At the PBEsol level, silver niobate in R-3c shows a heat of formation of -1.42 eV per atom. At the r²SCAN level, CoRu₃Si₈ in Pm-3m (remark: doubtful: it includes the strain energy of another functional's geometry) shows a heat of formation of -0.29 eV per atom. According to PBEsol, NiSi2 in I4/mcm has a heat of formation of -0.34 eV per atom. When NiSi2 (Fm-3m) is measured, the formation enthalpy is -87 kJ/mol. According to LDA, YScIn₂N₄ in R-3m (remark: doubtful: it includes the strain energy of another functional's geometry) has a heat of formation of -1.12 eV per atom. According to PW91, TaTiMo₁₀ in I4/mmm has a heat of formation of -0.10 eV per atom. At the MACE-MPA-0 (machine-learned potential) level, ordered Al₁.₅Ga₀.₅O₃ in R3 shows a heat of formation of -2.87 eV per atom. According to r²SCAN, ordered Sn₀.₂₅Ge₀.₂₅Si₀.₅O₂ in Immm has a heat of formation of -2.29 eV per atom. According to PET-MAD-S 1.6 (machine-learned potential), a 2D form of 1T-niobium diselenide in P-3m1 (1 monolayer) (remark: doubtful: it includes the strain energy of another functional's geometry) has a heat of formation of -0.92 eV per atom. According to PBE, Sc2GaAlN4 in P4/mmm (remark: doubtful: it includes the strain energy of another functional's geometry) has a heat of formation of -1.12 eV per atom. According to r²SCAN, ordered HfTa₁.₅Nb₁.₅C₄ in Cm has a heat of formation of -0.84 eV per atom. According to PET-MAD-S 1.6 (machine-learned potential), Zn₆SeSTe₄ in C2 has a heat of formation of -0.68 eV per atom. At the BLYP+D3 level, Cd₁₂S₁₀TeSe in P1 shows a heat of formation of -0.83 eV per atom. At the PET-MAD-S 1.6 (machine-learned potential) level, Ti6V3WSi6 in P312 shows a heat of formation of -0.77 eV per atom. At the PET-OMAD-S (machine-learned potential) level, zinc-blende GaP in F-43m shows a heat of formation of -0.40 eV per atom. When it is measured, the formation enthalpy is -0.529 eV/atom (cubic). According to PBE, ordered Zn₀.₂₅Cd₀.₂₅Hg₀.₅S in P-42m (remark: doubtful) has a heat of formation of -0.45 eV per atom. At the PBE+D3(BJ) level, a 2D form of TaAsCl in R3m (1 monolayer) shows a heat of formation of -0.42 eV per atom. At the PET-OMat-S (machine-learned potential) level, NbTi in Cmmm shows a heat of formation of 0.04 eV per atom. According to PBEsol, ScInO₃ in R3c has a heat of formation of -2.60 eV per atom. According to r2SCAN+D3(BJ), a sheet of Hf2ZrNb2S10 in Cm (1 layer) has a heat of formation of -1.52 eV per atom. At the PBE level, B20 nickel monosilicide (remark: doubtful: it includes the strain energy of another functional's geometry) shows a heat of formation of -0.38 eV per atom. In the lab, NiSi (Pnma) shows a formation enthalpy of -86.3 kJ/mol. At the vdW-DF2 level, ordered TiAl₀.₅Ga₀.₅O₃ in R3 (remark: doubtful: it includes the strain energy of another functional's geometry) shows a heat of formation of -2.89 eV per atom. At the LDA level, MnV3Al2B4 in Cm (remark: doubtful: it includes the strain energy of another functional's geometry) shows a heat of formation of -0.60 eV per atom. According to r²SCAN, Ba2SbVO6 in Pm (remark: doubtful: it includes the strain energy of another functional's geometry) has a heat of formation of -2.45 eV per atom. According to WC, Ga₃PAsSb in P3m1 (remark: doubtful: it includes the strain energy of another functional's geometry) has a heat of formation of -0.22 eV per atom. According to r2SCAN+rVV10, TaSnSe₄ in P2/m (remark: doubtful: it includes the strain energy of another functional's geometry) has a heat of formation of -0.64 eV per atom. According to PBE+D3(BJ), WTe2 in Pmn21 has a heat of formation of -0.09 eV per atom. In experiments on it, the formation enthalpy is -38 kJ/mol (single crystal, 298.15 K, fluorine combustion calorimetry). At the r²SCAN level, ordered Ge₁.₅Sn₀.₅SiN₄ in Pm shows a heat of formation of -0.40 eV per atom. At the LDA level, ordered CdS₀.₅Te₀.₅ in Pmn2₁ shows a heat of formation of -0.50 eV per atom. According to LDA, titanium aluminide in Pmmm (remark: doubtful: it includes the strain energy of another functional's geometry) has a heat of formation of -0.21 eV per atom. Experiment gives TiAl (P4/mmm) a formation enthalpy of -73 kJ/mol. According to PBE, ordered Mg₃Sb₀.₅PAs₀.₅ in C2/m (remark: doubtful: it includes the strain energy of another functional's geometry) has a heat of formation of -0.38 eV per atom. At the r2SCAN+D3(BJ) level, Sb₂STe₂ in C2/m (remark: doubtful: it includes the strain energy of another functional's geometry) shows a heat of formation of -0.17 eV per atom. According to PBE, ordered Cd₀.₅Zn₀.₅Se₀.₂₅Te₀.₇₅ in Pmm2 has a heat of formation of -0.49 eV per atom.